First-principles data

Q: What does PET-OMat-S (machine-learned potential) give for TaV3Co4Si4 (Pm)?
A: The minimum optical phonon frequency ω_min at the Γ point (imaginary modes negative) is 129.9 cm-1.

Task: estimate the HSE06+D3 result for Sr2TeBr2 (R-3m).
Answer: bulk modulus B0 16 GPa

Q: What does HSE06 give for AlNa2H5 (P4/mmm, no. 123) ((110) in-plane biaxial strain of +1.2%)?
A: The strong-absorption onset (α = 10 μm⁻¹) is 5.855 eV, the reflectance at 589 nm is 6.601 %, the index of refraction at 589 nm is 1.692, the Im(ñ) at 589 nm is 0.000, the index of refraction at 193 nm is 2.315 and the Im(ñ) at 193 nm is 0.583.

Task: estimate the SOGGA result for Ga2ZnRh4Mg (P4/mmm, no. 123) (ordering with P4/mmm symmetry, 67% of pairs unlike) (remark: doubtful: it includes the strain energy of another functional's geometry).
Answer: energy relative to the P4/mmm ordering with 100% unlike pairs 13.34 meV per atom

Q: What does PBEsol+D3 give for PbZnTe2 (P3m1)?
A: The directional harmonic mean hole mass ⟨1/mh*⟩⁻¹ is 0.462 mₑ.

Task: estimate the PBEsol result for Ca4Sb2S (I-42d).
Answer: calculated bandgap energy 1.01 eV

Task: estimate the r2SCAN result for Sn2W5V (P-4m2, no. 115).
Answer: density 15.24 g/cc, average nearest-neighbor distance 2.607 Å, lattice constant a 5.111 Å, c-axis lattice parameter 5.037 Å and mean distance between the W site and its first-shell neighbors 2.939 Å

Q: What does r2SCAN give for ordered TiIn0.5Ga0.5 (P4/mmm, no. 123)?
A: The electronic density of states near the Fermi level (within about 0.2 eV) is 0.641 states/eV per atom, the average vF is 3.708 10⁵ m/s, the polycrystalline shear modulus in the Voigt-Reuss-Hill approximation is 68.27 GPa, the Young's modulus (Voigt–Reuss–Hill average) is 171.0 GPa, the elastic stiffness coefficient c11 is 208.9 GPa and the elastic stiffness coefficient c12 is 64.46 GPa.

Q: What does HSE06 give for CaZnOTe (P63mc) (remark: doubtful: it includes the strain energy of another functional's geometry)?
A: The formation enthalpy is -1.70 eV atom⁻¹.

Task: estimate the LAK result for calcium fluorotitanate (CaTiF6) (Fm-3m, no. 225).
Answer: calculated bandgap energy 5.51 eV

Q: What does vdW-DF-cx give for Zn2Si2As3P (C2, no. 5)?
A: The formation enthalpy is -0.16 eV atom⁻¹.

Q: What does PBEsol give for MgCd4Sr (P4/mmm, no. 123)?
A: The minimum optical phonon frequency ω_min at the Γ point (imaginary modes negative) is 54.54 cm-1.

Q: What does PET-MAD-S 1.6+D3(BJ) (machine-learned potential) give for tellurium(VI) oxide (TeO3) (P-421c, no. 114) (pressurized to 2 GPa)?
A: The atomic volume is 11.8 Å3/atom.
Experimentally, TeO3 (R-3c) at ambient pressure has a volume of 11.27 Å³/atom (diffraction).

Task: estimate the PBEsol result for Hg2Zn3Se4Te (R3m) (remark: without LO-TO splitting).
Answer: ω_max(Γ) 226 cm-1

Q: What does PBEsol+DMFT give for CrCu2Se4 (Aem2, no. 39)?
A: The largest local d moment surviving at long times in the paramagnet is 1.088 Bohr magnetons, the largest instantaneous d-shell magnetic moment is 2.212 Bohr magnetons and the quasiparticle mass enhancement factor m*/mb is 2.165.

Q: What does PBEsol give for WCr3B4 (Pc, no. 7) ((001) in-plane biaxial strain of +1.2%)?
A: The electronic density of states near the Fermi level (within about 0.4 eV) is 0.597 states/eV per atom, the elastic strain energy is 5.037 meV per atom and the mean in-plane normal stress in the tension-positive convention is 7.680 GPa.

Task: estimate the WC result for Pt2MnSc (P4/mmm, no. 123) ((001)-plane biaxial strain: -3.6%, cell clamped out of plane).
Answer: total magnetic moment per atom 0.94 μB per atom

Task: estimate the PET-MAD-S 1.6 (machine-learned potential) result for ordered Al0.8Ga0.2Sb (I-4, no. 82).
Answer: minimum optical phonon frequency ω_min at the Γ point (imaginary modes negative) 70.58 cm-1

Q: What does r2SCAN give for AlGaWO6 (P-31c)?
A: The density is 7.014 g/cc, the average nearest-neighbor distance is 1.934 Å, the lattice constant a is 4.897 Å, the c-axis lattice parameter is 8.584 Å and the ⟨d⟩ from the Al site to its 6 NNs is 1.942 Å.

Task: estimate the r2SCAN result for carborundum (SiC) (P3m1, no. 156) ([11-20], [0001] shear strain component = +0.75%).
Answer: strong-absorption onset (α = 10 μm⁻¹) 5.092 eV, reflectance at 589 nm 20.35 %, index of refraction at 589 nm 2.644, Im(ñ) at 589 nm 0.000, index of refraction at 193 nm 3.898 and Im(ñ) at 193 nm 1.174
When unstrained SiC (phase not stated) is measured, the refractive index is 2.64 (at 632 nm).

Task: estimate the r2SCAN result for ordered Al2Te1.5S1.5 (Cm, no. 8).
Answer: atomic volume 28.1 Å3/atom

Q: What does r2SCAN give for Ti2Sb (Pnma, no. 62)?
A: The electronic density of states near the Fermi level (within about 0.4 eV) is 0.866 states/eV per atom.

Q: What does PBEsol give for Al7Au2Y3 (R-3m, no. 166)?
A: The formation enthalpy is -0.62 eV atom⁻¹.

Q: What does revTPSS give for CdZr2Mo (P4/mmm) (remark: doubtful)?
A: The average vF is 3.601 10⁵ m/s.